compound	space group	case	functional	remark	result	measured
tetragonal Fe2SeTe	P4mm, tetragonal	-	rev-vdW-DF2	-	V/N 19.4 Å^3/atom	-
HgZn5SeTe5	P3m1	Ga substituting for Zn (site 2 of 5), 1 in 15	RPBE	doubtful: it includes the strain energy of another functional's geometry	substitution energy E_sub 0.52 eV	-
orthorhombic Mo2ZrN3	Cmc21, orthorhombic	(010) face, slab thickness = 22.5 Å	DFT (r2SCAN)	-	average nearest-neighbour interatomic distance 2.161 Å; slab thickness between the outermost nuclei 21.34 Å; separation of the closest pair of atoms 2.096 Å	-
CsK3P2O6F2	Pmn21	-	DFT (r2SCAN)	doubtful: the cell and its end members may not have kept one structure	ΔE_mix vs. Pnma K2PO3F and Pnma Cs2PO3F 26.08 meV/atom	-
trigonal Mo4S3Se2Te3	P3m1, trigonal	-	PBE+D3(BJ)	-	lattice parameter a 3.302 Å; cell parameter along the c axis 25.65 Å	-
orthorhombic HZO	Cmmm, orthorhombic	(100) face, slab thickness = 13.7 Å	DFT (PBEsol)	-	ionisation energy 7.44 eV	-
monoclinic CoC2N2S2	C2/m, monoclinic	-	r2SCAN+rVV10	-	magnetization M 0.14 Bohr magnetons per atom	-
hawleyite (cadmium sulfide)	-	(110) face, slab thickness = 6.2 Å	DFT (PBE)	-	ionisation energy 5.83 eV	CdS (phase not stated): ionisation energy 6.7 eV (single crystal, (110) face, 1x1 surface)
rhombohedral Sn2S3Se	R-3m, rhombohedral	substitutional Br on the Se site, substitution level 1/4	DFT (PBEsol)	-	lattice parameter a 7.502 Å; cell parameter along the c axis 17.77 Å; ⟨d⟩ from the doped site to its 3 NNs 2.875 Å; lattice volume change on a per-atom basis 0.269 %	-
hexagonal tin carbide	P63mc, hexagonal	neutral antisite Sn on the C sublattice (site 1 of 3), supercell of 36 atoms	DFT (PBEsol)	-	mean radial displacement of the defect's first coordination shell (positive outward) 0.380 Å; maximum host-atom displacement Δr_max 0.381 Å	-
Na14Mn2O9	P-3	P substituting for O (site 3 of 3), 1 in 9	AM05+U	-	calculated largest gap near E_F 0.310 eV; calculated HOMO-LUMO energy gap ΔE_HL 0.000 eV	-
tetragonal KCsH2F4	I422, tetragonal	-	RPBE	-	formation energy -2.35 eV atom⁻¹	-
spinel cobalt orthosilicate	-	neutral Si monovacancy, 28 atoms per supercell, pure elements as reference	DFT (PBE)	-	energy of formation 5.39 eV	-
monoclinic InAl3Sr2S8	Pm, monoclinic	-	PET-OMat-S+D3(BJ) (machine-learned potential)	-	polycrystalline shear wave velocity 2.767 km/s; elastic Debye temperature θ_D 319.1 K	-
monoclinic barium tellurite	P21/m, monoclinic	-	MACE-MPA-0 (machine-learned potential)	-	V/N 19.6 Å^3/atom	volume 18.76 Å³/atom (diffraction)
MoTeSe	-	sheet	DFT (PBE)	doubtful	ionisation energy 5.12 eV	-